Crystal; Symmetry; Case; observed; Theory; Result
ZrN; P63/mmc; -; ZrN (Fm-3m): volume = 11.99 Å³/atom (diffraction); PET-MAD-S 1.6 (machine-learned potential); average volume per atom 12.6 Å3/atom
Ge2 Se3 Sn2 Te1; No. 6; ultrathin sheet, 1 monolayer; -; rev-vdW-DF2; cleavage energy Ecl 0.49 J m-2